With r2SCAN meta-GGA, we obtain for ScAl5N6 (space group P31m, No. 157) a bulk modulus of 199 GPa. With r2SCAN meta-GGA, we obtain for ordered K1.5Rb0.5Se0.5Te0.5 (space group R3m, No. 160) a formation energy of -1.25 eV/atom. When LiGaS2 (orthorhombic Pna21) is measured, the band gap is 4.15 eV (single crystal, optical absorption). With evGW@r²SCAN, we obtain for LiGaS2 (space group I-42d) a theoretical band gap of 5.39 eV. Calculations on TiTaMo4 (space group Cmmm, No. 65) with r2SCAN meta-GGA yield a formation energy of -0.18 eV/atom. Calculations on ordered Mg0.5Hg0.5S (space group Cm, No. 8) with AFQMC yield a cohesive energy of 2.978 eV/atom. With SevenNet-0 (machine-learned potential), we obtain for BaMoRuAs2 (space group I-4m2, No. 119) (remark: without LO-TO splitting) a highest zone-center phonon of 190 cm-1. Calculations on ordered Cd0.2Hg0.8Se0.6Te0.4 (space group Imm2, No. 44) (+1.6% biaxial strain in the (001) plane) with HSE06 hybrid DFT yield an energy relative to the unstrained cell of 2.236 meV/atom and a mean in-plane stress, positive in tension of 0.701 GPa. Calculations on ordered W0.75Mo0.25C (space group Pmm2, No. 25) with r2SCAN meta-GGA yield a volume of 10.4 Å³/atom. Experiment gives KAsF6 (R-3) a volume of 14.17 Å³/atom (291 K, diffraction). Calculations on KAsF6 (space group R-3, No. 148) with SevenNet-0 (machine-learned potential) yield a volume of 15.2 Å³/atom. With HSE06 hybrid DFT, we obtain for CaPt3P (space group P4mm, No. 99) (remark: without LO-TO splitting) a highest zone-center phonon of 456 cm-1. With r2SCAN meta-GGA, we obtain for TiNbMoCu (space group F-43m, No. 216) (-1% biaxial strain in the (001) plane) a lowest optical phonon at the zone centre (negative if imaginary) of 169.8 cm⁻¹. With r2SCAN meta-GGA, we obtain for PtPbBiO6 (space group P312, No. 149) (-1.2% biaxial strain in the (0001) plane) a lattice constant a of 5.382 Å, a lattice constant c of 4.973 Å, a density of 9.415 g/cm³, a mean distance to the nearest neighbour of 2.047 Å, a shortest distance from O to its first shell of neighbours of 1.988 Å and a longest distance from O to its first shell of neighbours of 2.127 Å. In experiments on SrTa2O6 (orthorhombic, Pnma), the band gap is 4.4 eV. Calculations on SrTa2O6 (space group P4/mmm, No. 123) with r²SCANh yield a theoretical band gap of 3.40 eV. Calculations on SrIrRhO6 (space group P312, No. 149) with GGA-PBEsol yield an elastic constant C13 of 60.08 GPa, an elastic constant C33 of 84.83 GPa, an elastic constant C44 of 36.60 GPa, a largest spin moment on one atom of 0.484 μB, a Poisson's ratio (Hill average) of 0.329 and a longitudinal speed of sound in a polycrystal of 4.731 km/s. As measured, unstrained SrO (Fm-3m) has a volume of 17.18 Å³/atom (diffraction). With DFT-LDA, we obtain for rock-salt SrO (space group Fm-3m) (-0.5% uniaxial strain along [110]) a volume of 16.3 Å³/atom. Calculations on CdHgZnTe3 (space group P3m1, No. 156) with GGA-PBEsol (remark: without LO-TO splitting) yield a highest zone-center phonon of 179 cm-1. With r2SCAN meta-GGA, we obtain for Sc2B (space group R-3m, No. 166) (on the lattice of Y2B) a density of states within about 0.2 eV of the Fermi level of 0.974 states/eV per atom and a mean Fermi velocity of 2.158 10⁵ m/s. Calculations on ordered In0.4Ga0.4Al0.2As (space group Imm2, No. 44) with r²SCANh yield a theoretical smallest direct gap of 1.272 eV. With WC, we obtain for KTlSeS (space group Ima2) a theoretical band gap of 1.20 eV. Calculations on ordered In0.75Ga0.25As0.75Sb0.25 (space group Pm, No. 6) with GGA-PBEsol yield a volume of 28.3 Å³/atom. With HSE06 hybrid DFT, we obtain for ordered K2Si0.5Ge0.5P2 (space group I222, No. 23) (+2% uniaxial strain along [001]) a theoretical band gap of 1.86 eV. Calculations on CsI2Cl (space group R-3m, No. 166) with r²SCAN+D3(BJ)-ATM yield a volume of 43.4 Å³/atom. With GGA-PBEsol, we obtain for AgRhS2 (space group R-3m, No. 166) a hole mass (harmonic mean over directions) of 0.878 m_e, a shear modulus (Hill average) of 25.41 GPa, a Young's modulus (Hill average) of 70.49 GPa, an elastic constant C11 of 136.6 GPa and an elastic constant C12 of 61.62 GPa. Calculations on BaMg2O3 (space group Immm, No. 71) (at 8 GPa) with HSE06 hybrid DFT yield a theoretical smallest direct gap of 5.151 eV. Calculations on Cu2PbSe2Te (space group Imm2) with GGA-PBEsol yield a bulk modulus of 57 GPa. With vdW-DF, we obtain for NiAu2CuSn2 (space group Immm) (at 16 GPa) a volume of 17.0 Å³/atom. With GGA-PBEsol, we obtain for SrPb4SeS4 (space group Imm2, No. 44) (remark: doubtful) a hole mass (harmonic mean over directions) of 0.200 m_e. Calculations on LuMgNO (space group P4/mmm) (+2% biaxial strain in the (110) plane) with PET-OMAD-S (machine-learned potential) yield a volume of 11.9 Å³/atom. Calculations on AgCuCdPbSe4 (space group I-4, No. 82) with GGA-PBEsol yield a formation energy of -0.24 eV/atom. With DFT-LDA, we obtain for CoNi2 (space group I4/mmm, No. 139) (+0.5% biaxial strain in the (001) plane) a magnetic moment of 1.01 μB/atom. Calculations on NbPd6Sn (space group P4/mmm) with MACE-MPA-0 (machine-learned potential) yield a bulk modulus of 160 GPa. Calculations on Ca2Pd3Al (space group R-3m, No. 166) with AM05 (remark: doubtful: it includes the strain energy of another functional's geometry) yield a formation energy of -0.76 eV/atom.